orthorhombic strontium stannate (#62) / DFT (r2SCAN) / K0: 162 GPa
RbInSiS4 (#23) / r2SCAN+rVV10 / K0: 20 GPa
L10 CoNi (#123) / DFT (r2SCAN) / K0: 224 GPa
Pr2CoGaO6 (R-3) / r2SCAN+U / K0: 201 GPa
MgVN2 (R-3m) / DFT (r2SCAN) / K0: 230 GPa
cadmium dolomite (MgCd(CO3)2) / DFT (r2SCAN) / K0: 112 GPa
Li2PtZnGa2 (#164) / DFT (r2SCAN) / K0: 89 GPa
ScAlMoO6 (P312) / r2SCAN+U / K0: 188 GPa
pyrite-type zinc peroxide / DFT (r2SCAN) / K0: 164 GPa; vs measured: ZnO2 (Pa-3): bulk modulus = 174 GPa (nanostructure, compression to 36 GPa at room temperature)
YCo3B2 (#191), spin polarization neglected / DFT (r2SCAN) / K0: 221 GPa
AcGaO3 (#221) / DFT (r2SCAN) / K0: 191 GPa
TaSbO4 (#2) / DFT (r2SCAN) / K0: 82 GPa
lutetia (Lu2O3) (#60) / DFT (r2SCAN) / K0: 173 GPa; vs measured: Lu2O3 (Ia-3): bulk modulus = 139 GPa (293 K)
NaIn3O2F6 (P-3m1) / DFT (r2SCAN) / K0: 46 GPa
SrNi12B6 (#166) / DFT (r2SCAN) / K0: 186 GPa
GdMn2B6 (#71) / DFT (r2SCAN) / K0: 203 GPa